Calculated properties

[RPBE] ZrSSe (#186) (remark: doubtful): density of states within about 0.2 eV of the Fermi level = 0.151 states/eV per atom
[MACE-MPA-0+D3(BJ) (machine-learned potential)] ordered In₀.₅Ga₀.₅Se (#156), 2D form, 1 layer thick: formation energy = -0.47 eV per atom
[PBEsol+D3] (110)-oriented tetragonal lithium metaborate surface, 7.4 Å thin film: ionization potential = 6.36 eV
[DFT-PBEsol] (100)-oriented Ge₂SiC surface (#31), 9.3 Å thin film: work function = 4.53 eV
[DFT-r2SCAN] chalcopyrite silver gallium sulfide (#122): volume = 21.5 Å³ per atom [measured: volume = 21.30 Å³/atom (diffraction)]
[DFT-r2SCAN] Heusler ScCu2In (Fm-3m), (110) surface, 9.1 Å film: density of states within about 0.2 eV of the Fermi level = 0.556 states/eV per atom
[DFT-r2SCAN] RhAsI (#156), 2D form, 1 layer thick (remark: doubtful: it includes the strain energy of another functional's geometry): formation energy = -0.21 eV per atom
[PW91] IrCu₂ (#164), neutral Hᵢ defect, 27-atom supercell under -1.5% (0001) biaxial strain ({111} of the parent cubic lattice): density of states within about 0.4 eV of the Fermi level = 0.634 states/eV per atom
[DFT-PBEsol] hafnium oxide (HfO₂), film, in (100) orientation,, ~7 Å thick, outermost O replaced by Se: mean distance to the nearest neighbour = 2.168 Å, height between the outermost atoms = 7.788 Å, distance from a replaced site to the nearest atom of the rest of the film = 2.647 Å
[DFT-PBEsol] (001)-oriented epsilon-iron monosilicide surface, 4.4 Å thin film: largest spin moment on one atom = 1.872 μB
[DFT-PBEsol] ordered Hf₀.₄Ti₀.₆N (#139): density of states within about 0.4 eV of the Fermi level = 0.383 states/eV per atom
[PBE0@PBE] B₂Nb₂S₇O (#8): theoretical band gap = 1.72 eV